At the M11 level, HgZn5S5Se (No. 156) (-0.8% uniaxial strain along [0001]) shows a calculated smallest direct gap of 6.701 eV and an optical transition energy (median) of 12.04 eV.
At the r²SCAN level, MgLaCu (No. 12) (at 2 GPa) shows a lattice parameter a of 12.20 Å, a unit-cell edge length b of 4.416 Å, a unit-cell edge length c of 5.344 Å, a density ρ of 5.327 g/cm³, a mean nearest-neighbour distance of 2.718 Å and an average Cu-site bond length (9 nearest neighbors) of 2.833 Å.
At the PET-OMat-S (machine-learned potential) level, YbRu3B2 (No. 191) shows an average volume per atom of 13 Å³ per atom. Experimentally, it has a volume of 12.89 Å³/atom (diffraction).
At the PBEsol level, Mn5Te4 (No. 87) (spins alternating (001) planes) shows an electronic DOS in a window of about ±0.4 eV centered on the Fermi energy of 0.983 states/eV per atom, a maximum local spin moment of 2.323 μ_B and an energy difference ΔE with respect to the ferromagnetically initialised state of 25.43 meV per Mn atom.